{"compound": "LiNiO2 (lithium nickel oxide)", "space_group": "C2/m, #12", "system": "(100)-plane biaxial strain: +1.5%", "method": "PBE", "net magnetic moment [μB per atom]": 0.25}
{"compound": "Co4NiGe", "space_group": "P-6m2", "method": "LDA", "net magnetic moment [μB per atom]": 0.80}
{"compound": "RuCoNi intermetallic", "space_group": "I4mm, #107", "method": "WC", "remark": "doubtful", "net magnetic moment [μB per atom]": 0.38}
{"compound": "LaTiY2O6 (lanthanum titanium yttrium oxide)", "space_group": "P3m1, #156", "method": "PBE", "net magnetic moment [μB per atom]": 0.10}
{"compound": "GdCo3B2", "space_group": "P6/mmm", "system": "+3% uniaxial strain along [0001], other dimensions held", "experimental value": "unstrained GdCo3B2 (P6/mmm): saturation moment per atom 1.09 μB (magnetization at 4.2 K up to 7 T)", "method": "LDA (VWN)", "net magnetic moment [μB per atom]": 1.15}
{"compound": "LiMn2N2F2", "space_group": "Cm", "system": "+0.5% biaxial strain in the (001) plane", "method": "PBE", "remark": "not the ground state", "net magnetic moment [μB per atom]": 1.00}
{"compound": "MnMoS3", "space_group": "P21/m", "system": "on the lattice of TiMoS3", "method": "PBEsol", "net magnetic moment [μB per atom]": 0.50}
{"compound": "MnCd3", "space_group": "P4/mmm", "system": "+1.5% shear strain between [100] and [001]", "method": "PBE", "net magnetic moment [μB per atom]": 0.00}
{"compound": "SrCaFeTaO6", "space_group": "F-43m", "method": "PW91", "net magnetic moment [μB per atom]": 0.47}
{"compound": "InFeO3 (indium iron oxide)", "space_group": "Pm-3m, #221", "system": "keeping the LaFeO3 lattice", "method": "PBEsol", "net magnetic moment [μB per atom]": 0.58}
{"compound": "MnTi2P2O10", "space_group": "Fdd2", "method": "r2SCAN", "net magnetic moment [μB per atom]": 0.33}
{"compound": "BiFeLaO6Sc", "space_group": "R3, #146", "system": "uniaxial strain ε = -1.5% along [0001]", "method": "PBEsol", "remark": "not the ground state", "net magnetic moment [μB per atom]": 0.50}
{"compound": "BiCoO2S", "space_group": "Pmm2, #25", "method": "HSE06", "net magnetic moment [μB per atom]": 0.00}
{"compound": "As2CoO10Sn2", "space_group": "P21/c, #14", "method": "PBE+U", "net magnetic moment [μB per atom]": 0.20}
{"compound": "CrFeAs2 (chromium iron arsenide)", "space_group": "P-3m1, #164", "method": "r2SCAN", "net magnetic moment [μB per atom]": 1.18}
{"compound": "CrTiCN", "space_group": "Cm", "system": "+1.2% biaxial strain in the (001) plane", "method": "SCAN", "net magnetic moment [μB per atom]": 0.00}
{"compound": "CoCuAl2 intermetallic", "space_group": "P4/mmm, #123", "system": "uniaxial strain ε = +3% along [001]", "method": "PBEsol", "net magnetic moment [μB per atom]": 0.00}
{"compound": "V2NbMoO8 (vanadium niobium molybdenum oxide)", "space_group": "Pm, #6", "method": "PBEsol", "net magnetic moment [μB per atom]": 0.29}
{"compound": "FeMo2 intermetallic", "space_group": "P-3m1, #164", "system": "P-3m1 ordering, 50% unlike pairs", "method": "r²SCAN+rVV10", "net magnetic moment [μB per atom]": 0.90}
{"compound": "Mn2NiO3", "space_group": "P-3m1", "method": "LDA", "net magnetic moment [μB per atom]": 0.00}
{"compound": "Heusler MnCo2Si", "space_group": "Fm-3m", "experimental value": "saturation moment per atom 1.195 μB (single crystal, 5 K, SQUID magnetometry)", "method": "r2SCAN", "net magnetic moment [μB per atom]": 1.25}
{"compound": "L12 FeNi3", "space_group": "Pm-3m, #221", "experimental value": "saturation moment per atom 1.22 μB (single crystal, 300 K, atomically ordered, volume magnetization)", "method": "PBEsol", "net magnetic moment [μB per atom]": 1.20}
{"compound": "SrCo6B4 (strontium cobalt boride)", "space_group": "P6/mmm, #191", "method": "PBE", "net magnetic moment [μB per atom]": 0.09}
{"compound": "Mn2As", "space_group": "P-62m", "method": "LAK", "net magnetic moment [μB per atom]": 2.15}